{"compound": "zircon-type dysprosium vanadate", "method": "BLYP", "G_iso [GPa]": 49.3, "isotropic Young's modulus [GPa]": 130, "isotropic Poisson ratio ν": 0.322, "elastic stiffness c11 [GPa]": 219, "elastic stiffness c12 [GPa]": 40.6, "elastic stiffness c13 [GPa]": 78.9, "experiment": "C11 = 242 GPa (tetragonal I4_1/amd, 298 K, Brillouin scattering), C12 = 50 GPa (tetragonal I4_1/amd, 298 K, Brillouin scattering)"}
{"compound": "rutile zinc difluoride", "space_group": "P42/mnm, tetragonal", "method": "SCAN", "atomic volume [A^3/atom]": 11, "experiment": "volume = 11.56 Å³/atom (diffraction)"}
{"compound": "monoclinic Rb2Zn3(SeO3)4", "space_group": "P21/c, monoclinic", "method": "vdW-DF3-opt2", "lattice parameter a [Å]": 14.279, "unit-cell parameter b [Å]": 6.905, "c lattice constant [Å]": 14.658, "angle between the a and c axes [°]": 93.69}
{"compound": "CuMnO2", "space_group": "C2/m", "method": "PBE+U", "lattice parameter a [Å]": 5.771, "unit-cell parameter b [Å]": 2.950, "c lattice constant [Å]": 5.903, "angle between the a and c axes [°]": 103.90, "experiment": "a = 5.592, b = 2.883, c = 5.892 Å (on the paper's own axes)"}
{"compound": "rock-salt potassium bromide", "space_group": "Fm-3m, cubic", "method": "rVV10", "elastic stiffness c33 [GPa]": 44.5, "elastic stiffness c44 [GPa]": 4.7, "elastic stiffness c66 [GPa]": 4.7, "experiment": "C44 = 5.08 GPa (B1, single crystal, 298 K, adiabatic)"}
{"compound": "half-Heusler MnPtSn", "space_group": "F-43m", "method": "HSE06", "atomic volume [A^3/atom]": 20, "experiment": "volume = 20.47 Å³/atom (diffraction)"}
{"compound": "trigonal barium magnesium tantalate", "space_group": "P-3m1, trigonal", "system": "structure from r2SCAN relaxation", "method": "GLLB-SC", "calculated smallest direct gap [eV]": 6.02}
{"compound": "layered LiVO2", "method": "HSEsol", "V spin moment [μB]": 1.46}
{"compound": "B1 sodium iodide", "method": "rVV10", "G_iso [GPa]": 9.76, "isotropic Young's modulus [GPa]": 24.9, "isotropic Poisson ratio ν": 0.276, "elastic stiffness c11 [GPa]": 38.2, "elastic stiffness c12 [GPa]": 8.7, "elastic stiffness c13 [GPa]": 8.7, "experiment": "shear modulus = 8.4 GPa, Young's modulus = 22 GPa, Poisson's ratio = 0.27 (cubic, 293 K, polycrystal average from single-crystal data), C11 = 30.35 GPa (single crystal), C12 = 8.8 GPa (NaCl structure, single crystal, 298 K, adiabatic, ultrasonic)"}
{"compound": "stibiocolumbite (NbSbO4)", "method": "HSE06", "lattice parameter a [Å]": 5.577, "unit-cell parameter b [Å]": 4.976, "c lattice constant [Å]": 11.871, "experiment": "a = 5.557, b = 4.932, c = 11.795 Å (diffraction, on the paper's own axes)"}
{"compound": "fluorite cerium dioxide", "method": "SCAN", "incompressibility [GPa]": 191, "experiment": "bulk modulus = 230 GPa (cerianite, powder, isothermal, K' assumed 4, diamond anvil cell XRD)"}
{"compound": "monoclinic beryllium hexaaluminate", "space_group": "P21/c, monoclinic", "method": "PBEsol", "lattice parameter a [Å]": 8.947, "unit-cell parameter b [Å]": 13.858, "c lattice constant [Å]": 9.579}
{"compound": "CeRu4P12", "space_group": "Im-3", "method": "revPBE", "calculated smallest direct gap [eV]": 0.17, "experiment": "band gap = 0.09 eV (filled skutterudite, resistivity)"}
{"compound": "α-Sb5O7I", "method": "HSE06", "E_form [eV atom⁻¹]": -1.2}
{"compound": "tetragonal RhGa3", "space_group": "P42/mnm, tetragonal", "method": "vdW-DF3-opt2", "E_form [eV atom⁻¹]": -0.4, "experiment": "formation enthalpy = -179 kJ/mol (by direct synthesis calorimetry)"}
{"compound": "zabuyelite (Li2CO3)", "space_group": "C2/c", "method": "revPBE+D3", "calculated smallest direct gap [eV]": 5.26, "experiment": "optical gap = 7.5 eV (roughly, between 7.1 and 7.6 eV by the onset's assumed shape, at 295 K, by reflection electron energy loss spectroscopy)"}